DFT results

* HfPtS2Te2 (space group Pm): PBE calculated band gap 0.00 eV
* h-boron nitride (space group P6$_3$/mmc), (0001) in-plane biaxial strain of +2.4%, no out-of-plane cell relaxation: LDA (VWN) calculated band gap 3.15 eV [measured: unstrained BN (hexagonal (α-BN), P63/mmc): band gap = 6.0 eV (approximate)]
* magnesium germanium nitride (MgGeN$_2$) (space group P3m1), at 4 GPa: PBEsol calculated band gap 0.32 eV [measured: MgGeN2 (Pna21): band gap = 4.28 eV (film, optical transmittance)]
* AlB$_3$N$_4$ (space group C2/m), -0.5% isotropic strain within the (001) plane: rVV10 (remark: doubtful: the cell may not be fully relaxed) calculated band gap 2.77 eV
* Ag2IBr (space group P4/mmm): LAK calculated band gap 1.42 eV
* SnCdS$_2$ (space group P$\bar{6}$m2): PBE0@PBE calculated band gap 1.60 eV
* SnSSe, sheet: PBE+D3(BJ) calculated band gap 0.84 eV
* Ti4B3C (space group Pm), +0.8% biaxial strain in the (001) plane: PBE calculated band gap 0.00 eV
* RbK5I6 (space group C2/m, No. 12): PBE0 calculated band gap 5.67 eV
* 2H-silicon carbide, -1.5% strain applied along the [0001] axis: rSCAN calculated band gap 2.76 eV [measured: unstrained SiC (2H, P63mc): band gap = 3.3 eV]
* KAgZrS$_3$ (space group Cmcm): PBEsol calculated band gap 0.79 eV
* lead metastannate (PbSnO$_3$) (space group P4mm): GW (G0W0@PBE) calculated band gap 2.59 eV [measured: PbSnO3 (Fd-3m): band gap = 2.8 eV (powder, UV-vis diffuse reflectance)]